DFT results

pyrite-type PtO2; r2SCAN; shear modulus G: 148 GPa; Young's modulus: 379 GPa
NaMnCrF6 (P42nm); r2SCAN+U; volume per atom: 12.6 Å3/atom [experimental value: NaMnCrF6 (P321): volume = 12.98 Å³/atom (diffraction)]
Ba3Mn4Ni2P6 (I4/mmm); r2SCAN; magnetic moment per atom: 0.00 μB/atom
Hf2SnO6 (Pca21); an optimally tuned hybrid (PBE-based); tuned short-range exact-exchange admixture: 27.2 %; spread Ω of the Wannier function used in the optimal tuning: 0.97 Å²
LuRhBi (P-62m); r2SCAN; magnetic moment per atom: 0.00 μB/atom
Mn2OSe (P4/mmm); HSE06; calculated Eg (direct): 2.33 eV
rock salt ScSb (Fm-3m); r2SCAN+rVV10; formation energy from the elements: -1.13 eV/atom [experimental value: formation enthalpy = -224 kJ/mol, or -1.161 eV/atom (298 K, direct synthesis calorimetry)]
Ac2O3 (P-3m1); PBE; magnetic moment per atom: 0.00 μB/atom
RbCa2Tl (Fm-3m); HSE06; calculated bandgap energy: 0.00 eV
BeAlSiO4F (Cc); r2SCAN; volume per atom: 9.1 Å3/atom
Gd6MgSb2 (P-62m); PBE; formation energy from the elements: -0.55 eV/atom
CaCuO2Br (Cmcm); DD-r2SCANH with spin-orbit coupling; difference between the lowest direct and fundamental band gaps (E_dir − Eg) in DD-r2SCANH: 0.00 eV
YZnGa (P63/mmc); r2SCAN; magnetic moment per atom: 0.00 μB/atom
Lu2PdN2 (P4/nmm); r2SCAN; volume per atom: 13.9 Å3/atom
Y2MnFeO6 (P21/c); r2SCAN; maximum magnetic moment on an individual atom: 3.83 μ_B; saturation magnetisation μ_0M_s: 0.42 T; energy gain of the FM state over the most stable alternative spin configuration: -106 meV per magnetic atom
AgMoO2F4 (P-1); HSE06; magnetic moment per atom: 0.00 μB/atom
CeMg2Si2-type BaPd2As2; r2SCAN; shear modulus G: 29 GPa; Young's modulus: 76 GPa
KAl3P2S2 (P-4m2); r2SCANh; formation energy from the elements: -1.06 eV/atom
SrPdAs (P63/mmc); r2SCAN; magnetic moment per atom: 0.00 μB/atom
InBr (Cmcm); r2SCAN; magnetic moment per atom: 0.00 μB/atom
CaO2 (P212121); r2SCAN; magnetic moment per atom: 0.00 μB/atom
Ca2Y2ZnN4 (I4/mmm); HSE06; calculated Eg (direct): 1.59 eV
Fe3NiZnB4 (Imm2); r2SCAN; crystallographic density Dx: 7.13 g/cm³; atomisation energy per atom: 5.19 eV/atom; total DOS at the Fermi energy: 0.355 per eV per atom
CaEuRu4P4 (P4/mmm); r2SCAN; magnetic moment per atom: 0.68 μB/atom
Co3Rh4In (Im-3m); r2SCAN; crystallographic density Dx: 10.45 g/cm³; atomisation energy per atom: 4.85 eV/atom; total DOS at the Fermi energy: 0.57 per eV per atom
KAlS2 (I-42d); r2SCAN+rVV10; volume per atom: 24.5 Å3/atom
ZnBeSe2 (I-42d); r2SCAN; high-frequency dielectric constant ε∞ (r2SCAN): 6.01
SnTaO2F3 (Cc), spin-unpolarized; r2SCAN+rVV10; crystallographic density Dx: 6.27 g/cm³; atomisation energy per atom: 5.75 eV/atom
KLi2P (Pmmn); PBE; formation energy from the elements: -0.57 eV/atom
LiMg2Ga (Fm-3m); PBE; magnetic moment per atom: 0.00 μB/atom
LiCrMnGe (F-43m); r2SCAN; formation energy from the elements: -0.21 eV/atom
ilmenite-type LiAsO3 (R-3); r2SCAN; O Bader charge: -1.26 e